Experiment gives AgBi3S5 (C2/m) a volume of 24.56 Å³/atom (293 K, diffraction). According to r2SCAN, AgBi3S5 [C2/m] has a volume of 25 Å³/atom.
At the HSE06 level, tetragonal Sr4Au3Sb [I4/mmm] shows a volume of 30 Å³/atom.
According to LDA, Sc6AsN5 [P31m] (+0.5% biaxial strain in the (0001) plane) (remark: doubtful: it relaxed to a cell whose proportions differ from the given one's by over 8%) has a volume of 15 Å³/atom.
At the PBEsol level, tetragonal CdAs2 [I4_122] (+0.8% biaxial strain in the (100) plane) shows a volume of 25 Å³/atom.
At the PBEsol level, Ge3Si7 [Cm] shows a volume of 21 Å³/atom.
According to PBEsol, Sc2Al2GaN5 [R-3m] has a volume of 10 Å³/atom.
At the SevenNet-l3i5 (machine-learned potential) level, tetragonal ScCu2Co [P4/mmm] shows a volume of 14 Å³/atom.
According to PBEsol, orthorhombic Zr2TiPt4Si4 [Immm] (+1.2% uniaxial strain along [010]) has a volume of 16 Å³/atom.
According to PBEsol, orthorhombic CaPd6Bi [Amm2] has a volume of 17 Å³/atom.
At the r2SCAN level, orthorhombic VNb6Au [Amm2] shows a volume of 17 Å³/atom.
At the PBEsol level, orthorhombic Mg2Cd2TeSe3 [Fmm2] shows a volume of 29 Å³/atom.
As measured, SiO2 (P3221) has a volume of 12.55 Å³/atom (diffraction). According to r²SCAN+D3(BJ), trigonal SiO2 [P-3m1] has a volume of 9 Å³/atom.
At the PET-OMAD-S+D3(BJ) (machine-learned potential) level, triclinic C12H18Cd2Cl4N6Se2 [P-1] shows a volume of 12 Å³/atom.
At the r2SCAN level, tetragonal Cu8Ga [I4/mmm] shows a volume of 12 Å³/atom.
According to r2SCAN, monoclinic Ca4SbBr5 [C2/m] (+3% uniaxial strain along [010]) has a volume of 34 Å³/atom.
At the PBEsol level, tetragonal ordered BaIn2.5Al1.5 [P-4m2] (+0.75% biaxial strain in the (001) plane) shows a volume of 27 Å³/atom.
At the bond-order (force field) level, tetragonal ordered Zn0.5Cd0.5Te [P-4m2] (+3% uniaxial strain along [110]) shows a volume of 31 Å³/atom.
At the PET-MAD-S 1.6 (machine-learned potential) level, monoclinic Rh7Sn3 [C2/m] shows a volume of 15 Å³/atom.
At the PBEsol level, tetragonal In2AsSb2P5 [I-4m2] shows a volume of 24 Å³/atom.
At the r²SCAN+rVV10 level, PtMo2Se2Te4 [P-6m2] (-2% biaxial strain in the (0001) plane) shows a volume of 25 Å³/atom.
At the MACE-MPA-0 (machine-learned potential) level, monoclinic ordered LaZn1.5Cd2.5 [C2] shows a volume of 24 Å³/atom.
According to r2SCAN, orthorhombic TiNbRu2Co2 [Imm2] (+1.5% biaxial strain in the (010) plane) has a volume of 14 Å³/atom.
According to HSE06, CaCoGe [C2/m] (at 6 GPa) has a volume of 18 Å³/atom.
At the PBEsol level, monoclinic Y2ZnHfO6 [C2/m] shows a volume of 12 Å³/atom.